Y9C4OI8 (Pmmn): theory against experiment

### Volume
| source | value | notes |
|---|---|---|
| lab | 27.47 Å³/atom | diffraction |
| r²SCAN+rVV10 | 27.4 Å³/atom | calculated |